Simulation summary

trigonal Hg$_{2}$SSe in No. 156, lattice fixed to that of Cd$_{2}$SSe by TPSS -> calculated band gap 0.0 eV
tetragonal W$_{3}$MoO$_{12}$ in No. 107, biaxially strained by -0.5% in the (001) plane by HSE06@PBE -> calculated band gap 2.0 eV
Cd2HgTe3 in I-4m2 by DFT (PBEsol) -> calculated band gap 0.0 eV
orthorhombic PdCoSn$_{2}$ in No. 58 by SCAN -> calculated band gap 0.0 eV
tetragonal B$_{3}$P$_{2}$As in No. 119, uniaxial strain ∥ [100]: -1% by GW (G0W0 from PBE) -> calculated band gap 1.7 eV
PbSi3C2Ge2 in P3m1, on the lattice of HfSi3C2Ge2 by DFT (PBEsol) -> calculated band gap 0.0 eV
tetragonal BaHg$_{2}$P$_{2}$ in No. 139 by DFT (LDA) -> calculated band gap 0.0 eV
monoclinic BaHgPb in No. 12, +4.5% biaxial (001) strain at constant perpendicular cell length by DFT (PBE) -> calculated band gap 0.0 eV
rhombohedral HgCdSTe in No. 160, biaxially strained by -1.5% in the (10$\bar{1}$0) plane by DFT (PBEsol) -> calculated band gap 0.0 eV
Bi$_{2}$BrICl$_{4}$, sheet, under an in-plane biaxial strain of +1% by DFT (PBE) -> calculated band gap 3.0 eV
Sr$_{2}$MgGe$_{2}$O$_{7}$ melilite by HSE06@PBE -> calculated band gap 5.5 eV
rock-salt barium sulfide in No. 225 by DFT (r2SCAN) -> calculated band gap 2.6 eV [experimental value: band gap = 3.78 eV]
trigonal InGa$_{3}$Se$_{2}$S$_{2}$ in No. 156 by optB88-vdW -> calculated band gap 0.7 eV
CsRbCd2F6 in Fm-3m by mBJ -> calculated band gap 6.3 eV
orthorhombic indium(I) bromide (InBr) in No. 63, uniaxial strain ∥ [100]: +2% by DFT (LDA) -> calculated band gap 0.3 eV [experimental value: unstrained InBr (Cmcm): band gap = 2.13 eV (single crystal, 2 K, wavelength-modulated absorption)]
zinc-blende SiGe, biaxially strained by -1% in the (001) plane by PBE0 -> calculated band gap 1.6 eV [experimental value: Si0.5Ge0.5 (alloy, amorphous): optical gap = 1.45 eV (film, hydrogenated a-Si,Ge:H, about 50 at.% Ge, glow discharge, Tauc plot)]